* LaCrGe2 (space group Cmcm), +2.25% shear strain between [100] and [001]: WC calculated band gap Eg 0.00 eV
* wurtzite BN: HSE06 calculated band gap Eg 6.69 eV [expt.: BN (hexagonal (h-BN), P63/mmc): band gap 5.8 eV (reflection)]
* anatase-type SnO2: GW (G0W0 from PBE) calculated band gap Eg 3.12 eV [expt.: SnO2 (rutile, P42/mnm): band gap 3.5 eV]
* H2PbCo2As2O10 (space group No. 12): PBE calculated band gap Eg 0.38 eV
* cubic perovskite PbTiO3, at 5 GPa: HSE06 calculated band gap Eg 2.65 eV
* PbSn2C3 (space group No. 156), -3% uniaxial strain along [0001]: PBEsol (remark: doubtful: the gap is so narrow that the bands may be crossed or inverted) calculated band gap Eg 0.11 eV
* HfPtS4 (space group No. 10), -3.6% biaxial strain in the (100) plane: PBE+D3(BJ) calculated band gap Eg 0.46 eV
* GeSnO4 (space group No. 65), +3% uniaxial strain along [010]: LDA calculated band gap Eg 0.78 eV
* open-framework Si (Si24) (space group Cmcm), -1.2% uniaxial strain along [010]: HSE06@PBE calculated band gap Eg 0.98 eV [expt.: unstrained Si (Cmcm): band gap 1.29 eV (powder, optical absorption edge)]
* Sc2GeHfO6 (space group R-3), at 3 GPa: HSE06 calculated band gap Eg 3.67 eV
* TiSi3C4 (space group No. 156): PBEsol calculated band gap Eg 0.80 eV
* InGaPAs (space group P3m1): HSE06+D3(BJ) calculated band gap Eg 0.95 eV
* YAlO3 (space group No. 155), +1.2% uniaxial strain along [1-100]: HSE06 calculated band gap Eg 5.85 eV
* zinc-blende SiGe (space group No. 216), +3.6% biaxial strain in the (110) plane: GW (G0W0 from PBEsol) calculated band gap Eg 0.68 eV [expt.: Si0.5Ge0.5 (alloy, amorphous): optical gap 1.45 eV (film, hydrogenated a-Si,Ge:H, about 50 at.% Ge, glow discharge, Tauc plot)]
* NiCu (space group No. 65): r²SCAN calculated band gap Eg 0.00 eV
* RhAgCuIn (space group Pmmm): LAK calculated band gap Eg 0.00 eV
* Zn2SSe (space group No. 156): HSE06@PBE calculated band gap Eg 2.57 eV
* SrCd2As2 (space group No. 164), +2% uniaxial strain along [1-100]: revTPSS calculated band gap Eg 0.28 eV
* ZnSnO2 (space group P21/m): HSE06@PBE calculated band gap Eg 2.01 eV
* Ba2SnPbO6 (space group Cmmm), on the lattice of Ba2SnTiO6: HSE06 calculated band gap Eg 1.38 eV
* HfZrTi2Se8 (space group Pmm2), +1.8% shear strain between [100] and [010]: GFN1-xTB (tight binding) (remark: doubtful: it relaxed to a cell whose proportions differ from the given one's by over 8%) calculated band gap Eg 0.05 eV
* LaBi2FeO6 (space group No. 146): PBE0 calculated band gap Eg 3.80 eV
* Ga5AlP3As3 (space group No. 8): PBE calculated band gap Eg 1.15 eV
* defect chalcopyrite CdAl2Te4: PBEsol0 calculated band gap Eg 2.94 eV
* InAlNSb (space group Cm), on the lattice of InGaNSb: r²SCAN calculated band gap Eg 0.00 eV
* AlB2-type HfB2 (space group P6/mmm), at 12 GPa: PBEsol calculated band gap Eg 0.00 eV [expt.: HfB2 (P6/mmm) at ambient pressure: band gap 0 eV (a metal, no gap)]
* monoclinic Se (space group No. 14), -1.5% biaxial strain in the (001) plane: HSE06@PBE calculated band gap Eg 1.90 eV [expt.: unstrained Se (β, P21/c): band gap 1.74 eV]
* CdBe3SSe3 (space group R3m): PBEsol calculated band gap Eg 2.70 eV
* NaHSn2O5 (space group No. 8), on the lattice of NaHZr2O5: HSEsol calculated band gap Eg 1.44 eV
* hexagonal-diamond Ge (space group P63/mmc), started as lonsdaleite: GFN1-xTB (tight binding) calculated band gap Eg 0.00 eV
* CsAgF2 (space group No. 123): revPBE calculated band gap Eg 1.64 eV
* Pb4C3Ge (space group No. 115), -1.5% biaxial strain in the (001) plane: r²SCAN calculated band gap Eg 0.00 eV